Calculated properties

* Mn4OSe3 (P-4m2): r2SCAN+rVV10 calculated minimum direct band gap 1.72 eV
* Ni5O8 (R-3m): r2SCAN meta-GGA formation energy -0.92 eV atom⁻¹
* monoclinic CsAlI$_{4}$ (P2$_{1}$/c): HSEsol average volume per atom 44.6 Å^3/atom
* triclinic SrMn$_{2}$O$_{4}$ (P$\bar{1}$): r2SCAN+U+rVV10 average volume per atom 13.2 Å^3/atom
* Si8SbAs (R3m): HSE06 hybrid DFT calculated minimum direct band gap 1.32 eV
* Zr$_{2}$AlN MAX phase: r2SCAN meta-GGA average volume per atom 16.4 Å^3/atom
* Cs3BiS3 (P213): r2SCAN+rVV10 average volume per atom 38.1 Å^3/atom
* monoclinic LiLuOF$_{2}$ (P2$_{1}$/m): r2SCAN meta-GGA average volume per atom 11.6 Å^3/atom
* monoclinic Fr$_{2}$TlScCl$_{6}$ (P2$_{1}$/c): HSEsol average volume per atom 33.2 Å^3/atom
* hexagonal Hf$_{6}$PtAs$_{2}$ (P$\bar{6}$): r2SCAN meta-GGA formation energy -0.84 eV atom⁻¹
* triclinic C$_{6}$N$_{4}$S$_{6}$ (P$\bar{1}$): r2SCAN+D4 total magnetic moment per atom 0.00 μ_B/atom
* PdRuF7 (Imma): r2SCAN+rVV10 formation energy -1.76 eV atom⁻¹
* Mg2MnWO6 (Pc): r2SCAN+U formation energy -2.53 eV atom⁻¹
* monoclinic AgAuSe$_{2}$ (P2$_{1}$/c): HSE06 hybrid DFT calculated minimum direct band gap 0.52 eV, theoretical density 8.22 g/cc, formation energy ΔE$_{cp}$ relative to the most competing phases 36 meV per atom
* LiSr2FeN2 (P42/mnm): r2SCAN meta-GGA formation energy -0.64 eV atom⁻¹
* BaSrHf2O6 (Cmcm): r2SCAN meta-GGA theoretical density 7.95 g/cc, formation energy ΔE$_{cp}$ relative to the most competing phases 14 meV per atom, cohesive energy per atom 7.00 eV atom⁻¹
* LiCoSbO4 (P4122): r2SCAN+U calculated minimum direct band gap 2.29 eV
* Na$_{2}$MgGaF$_{7}$ weberite: r2SCAN meta-GGA calculated minimum direct band gap 7.09 eV
* Cs3ThO3I (P63/m): r2SCAN meta-GGA formation energy -2.35 eV atom⁻¹
* monoclinic MgVO$_{2}$(OH)$_{2}$ (P2$_{1}$/c): r2SCAN+D3 formation energy -2.16 eV atom⁻¹
* tetragonal AcOI (P4/nmm): DFT (PBE) formation energy -2.78 eV atom⁻¹
* rhombohedral Ba$_{3}$SeF$_{4}$ (R$\bar{3}$m): r2SCANh formation energy -3.75 eV atom⁻¹
* monoclinic HfSiS$_{3}$ (P2$_{1}$/m): r2SCAN+rVV10 average volume per atom 21.1 Å^3/atom
* trigonal Zr$_{2}$NCl$_{2}$ (P$\bar{3}$m1): r2SCAN+rVV10 theoretical density 4.97 g/cc, formation energy ΔE$_{cp}$ relative to the most competing phases -3 meV per atom, cohesive energy per atom 5.91 eV atom⁻¹, electronic density of states at the Fermi level N(E$_{F}$) 0.21 per eV per atom
* orthorhombic Ag$_{2}$PdO$_{2}$ (Immm): r2SCAN meta-GGA formation energy -0.32 eV atom⁻¹
* orthorhombic Ca$_{3}$Co$_{2}$O$_{4}$Br$_{2}$ (Immm): r2SCAN+rVV10 average volume per atom 15.5 Å^3/atom
* MgBe2As2 (P-3m1): r2SCAN+rVV10 calculated bandgap energy 0.83 eV
* tetragonal KVO$_{2}$ (I$\bar{4}$2d): HSE06 hybrid DFT calculated bandgap energy 1.87 eV
* hexagonal SrZn$_{5}$ (P6/mmm): r2SCAN meta-GGA theoretical density 6.31 g/cc, formation energy ΔE$_{cp}$ relative to the most competing phases 27 meV per atom, cohesive energy per atom 1.76 eV atom⁻¹, electronic density of states at the Fermi level N(E$_{F}$) 0.33 per eV per atom
* Cu2FeGeS4 (I-42m): DFT (PBE) maximum local magnetic moment 2.97 μ_B, saturation magnetization 0.00 T, lowest energy among non-FM spin configurations, referenced to FM -30 meV per magnetic atom; vs lab value: ordered moment = 3.5 μB (for Fe, 4.2 K, powder neutron diffraction)
* Heusler TmCu2In: r2SCAN meta-GGA formation energy -0.38 eV atom⁻¹
* tetragonal PdP$_{2}$O$_{6}$ (I4$_{1}$22): DFT (PBE) formation energy -1.64 eV atom⁻¹